According to r2SCAN, TiTa intermetallic (Cmmm) has a mean atomic volume of 17.5 A^3/atom.
According to r2SCAN, indium gallium aluminum arsenide (InGaAlAs<sub>3</sub>) (P3m1) has a mean atomic volume of 24.7 A^3/atom.
At the rev-vdW-DF2 level, HfSi<sub>4</sub>C<sub>3</sub>Ge<sub>2</sub> (R3m) shows a mean atomic volume of 14.2 A^3/atom.
Measurements on ZnO (P63mc) find a volume of 11.90 Å³/atom (293 K, diffraction). At the PBE level, B3 zinc oxide shows a mean atomic volume of 12.4 A^3/atom.